Within DFT (r2SCAN), Hg substituting for Al (next to 2 As and 2 P) in Al4PAs3 [Amm2] (1 in 32) is found to have a lattice constant a of 3.989 Å, a lattice constant b of 7.960 Å, a lattice constant c of 11.29 Å, a mean distance from the doped site to its 4 nearest neighbours of 2.586 Å and a change in volume per atom of 0.616 %.

Within HSEsol, gallium at the scandium position in h-scandium(III) nitride (substituted fraction x = 1/16) is found to have a calculated widest gap near the Fermi level of 1.603 eV and a calculated gap between filled and empty levels of 1.603 eV. Experimentally, undoped ScN (Fm-3m) has a band gap of 0.9 eV.

In4PSb3 [No. 25] was studied in DFT-PBEsol, where its lattice constant a equals 4.495 Å, its lattice constant b equals 9.022 Å, its lattice constant c equals 6.337 Å, its density equals 5.527 g/cm³, its mean distance to the nearest neighbour equals 2.690 Å and its mean distance from Sb to its 4 nearest neighbours equals 2.810 Å.

Cd4Se3S [No. 215] was studied in WC, where its volume equals 27.0 Å³/atom.

In2GaAl2P5 [No. 160] was studied in PET-OMat-S (machine-learned potential), where its volume equals 23.0 Å³/atom.

A sheet of Hf2Sn2TeS3Se4 was studied in DFT (LDA) (remark: doubtful), where its ionization potential equals 6.08 eV.

Within DFT-PBE, Co3Tc [No. 221] is found to have a density of 10.05 g/cm³, a mean distance to the nearest neighbour of 2.522 Å, a lattice constant a of 3.567 Å, a mean distance from Tc to its 12 nearest neighbours of 2.522 Å and a mean distance from Co to its 12 nearest neighbours of 2.522 Å.

Within DFT (LDA), RhCu [P-6m2] is found to have a magnetic moment of 0.06 μB/atom.

An isolated sheet of alpha-stannous selenide (4-layer slab) was studied in HSE06@PBE, where its calculated smallest direct gap equals 1.334 eV. In experiments on bulk SnSe (orthorhombic (GeS-type, Pnma)), the smallest direct gap is 1.07 eV (single crystal, 20 K, photoreflectance).

Within DFT-PBE, the (001) surface of bcc Fe [Im-3m] (18.4 Å film) is found to have a surface energy of 2.52 J/m2. Measurements on Fe (δ, Im-3m) find a mean surface energy of 2.22 J/m² (high temperature, near melting point).

The (110) surface of orthorhombic CrVO4 [Cmcm] (9.2 Å film) was studied in DFT-PBEsol, where its largest spin moment on one atom equals 1.880 μB.

A (110) thin film of PtNiSi2 (around 9 Å in thickness) was studied in DFT-PBEsol, where its density of states within about 0.2 eV of the Fermi level equals 0.214 states/eV per atom.